marcasite-type FeSe2 / PBEsol / volume per atom: 15.9 A^3/atom [measured: volume = 16.48 Å³/atom (50 K, diffraction)]
ZrPtS2Se2, freestanding sheet, uniaxial strain ε_yy = +1.5%, y in-plane and ⊥ shortest lattice vector / PBE (remark: doubtful) / IP: 5.36 eV
W2S3Se, sheet / PBEsol (remark: doubtful) / electron effective mass m*: 0.39 m_0
intermetallic W2RhCoAl4 in R-3m, at p = 12 GPa / PBE / a: 4.236 Å / c: 20.72 Å / ρ_calc: 9.863 g cm⁻³ / average nearest-neighbour interatomic distance: 2.567 Å / average nearest-neighbor distance at the 14-coordinate W site: 2.765 Å
ordered Mg0.25Cd0.75Te in Cm, -1.2% (010) biaxial strain / LDA / energy difference ΔE with respect to the unstrained lattice: 1.868 meV atom⁻¹ / ⟨σ_∥⟩ (tension positive): -0.740 GPa
intermetallic AuInSn3 in Cc / LAK / computed E_gap: 0.00 eV
Ge2N2O in Cmc21, (001) biaxial strain, ε_∥ = +1%, ε_⊥ = 0 / PBEsol (remark: doubtful) / direction-averaged hole mass m_h (harmonic mean): 1.596 m_0
scandium yttrium aluminum oxide Sc2YAlO6 in P-6m2 / SevenNet-l3i5 (machine-learned potential) / elastic stiffness c44: 67.00 GPa